Simulation summary

compound	symmetry	system	method	remark	result	lab value
WSiC$_{2}$	P3m1	-	PET-OMat-S (machine-learned potential)	-	elastic stiffness coefficient c$_{44}$ 38.43 GPa; ν$_{H}$ 0.352; longitudinal sound velocity v$_{l}$ (polycrystalline) 6.131 km s⁻¹; shear sound speed (polycrystalline) 2.926 km s⁻¹; elastic-constant Debye temperature T$_{D}$ 431.9 K	-
Ca$_{2}$ZrGeO$_{6}$	Amm2	-	LDA	-	computed minimum direct band gap 3.097 eV	-
TaO$_{2}$F	P4/mmm	-	r²SCAN	-	mean atomic volume 15.2 Å^3/atom	-
Bi$_{2}$Te$_{3}$	-	two-dimensional structure	r²SCAN	-	average in-plane Young's modulus Y$_{2D}$ 27.37 N/m	-
Ge$_{2}$SiC	Pmm2	-2% uniaxial strain along [010]	PBE	-	distance from Ge to its farthest first-shell neighbor 2.513 Å; average lateral strain 0.509 %	-
Ta$_{2}$NbN$_{3}$	Pmm2	+3% uniaxial strain along [010], other dimensions held	PBEsol	-	density of states within about 0.4 eV of the Fermi energy 0.124 states/eV per atom; strain-induced change in total energy 15.86 meV atom⁻¹; σ (uniaxial, tension positive) 15.25 GPa	-
InGa$_{4}$Al$_{3}$Sb$_{8}$	R3m	at 2 GPa	PBEsol	-	mean atomic volume 28.5 Å^3/atom	-
Pt2CuAl6	I4/mmm	+1.5% biaxial strain in the (001) plane	EAM (force field)	-	strain-induced change in total energy 1.544 meV atom⁻¹; mean in-plane normal stress in the tension-positive convention 0.963 GPa	-
GeSi$_{2}$N$_{4}$	Pm	at 5 GPa	PBE	-	computed minimum direct band gap 3.834 eV	-
AlB2-type ZrB$_{2}$	-	-	PET-OMat-S (machine-learned potential)	-	mean atomic volume 10.3 Å^3/atom	volume = 10.18 Å³/atom (diffraction)
SnSi$_{6}$C$_{7}$	R3m	-2.25% uniaxial strain along [0001], other dimensions held	PET-MAD-S 1.6+D3(BJ) (machine-learned potential)	-	strain-induced change in total energy 8.824 meV atom⁻¹; σ (uniaxial, tension positive) -11.59 GPa	-
Sr$_{2}$ZrSnO$_{6}$	P4/mmm	-	SevenNet-l3i5 (machine-learned potential)	-	mean atomic volume 14.4 Å^3/atom	-
ScZnAlO$_{4}$	R3m	+0.75% biaxial strain in the (0001) plane	rigid-ion Morse (force field)	-	mean atomic volume 10.7 Å^3/atom	-
MgZn$_{3}$S$_{4}$	Pm	+2.4% uniaxial strain along [010]	PET-OMat-S (machine-learned potential)	-	mean atomic volume 21.1 Å^3/atom	-
WSeTe	-	two-dimensional structure, +4.5% biaxial strain in its plane	PBEsol	doubtful	E$_{vac}$ − E$_{CBM}$ 3.85 eV	-
ZnS	P63mc	+2% biaxial strain in the (0001) plane, other dimensions held	PBEsol	-	mean NN distance 2.341 Å; minimum first-shell distance around S 2.339 Å; distance from S to its farthest first-shell neighbor 2.357 Å	-